DFT results

Cu3AsS4 in P-43m, No. 215 by PET-MAD-S 1.6 (machine-learned potential) => volume 18.2 Å³/atom; vs expt.: Cu3AsS4 (Pmn21): volume = 18.37 Å³/atom (diffraction)
L12 Ni3Fe in Pm-3m, +2.4% biaxial strain in the (001) plane, other dimensions held by HSE => lowest optical phonon at the zone centre (negative if imaginary) 190.1 cm⁻¹
tetranickel nitride (Ni4N) in Pm-3m, No. 221, -2.4% biaxial strain in the (001) plane by optB86b-vdW+SOC => density of states within about 0.2 eV of the Fermi level 1.559 states/eV per atom, largest spin moment on one atom 0.586 μB, largest orbital moment on one atom, in size 0.082 μB
ZrNb2Se4Te2 in P3m1, No. 156 by HSE06+D3(BJ) => formation energy -0.93 eV/atom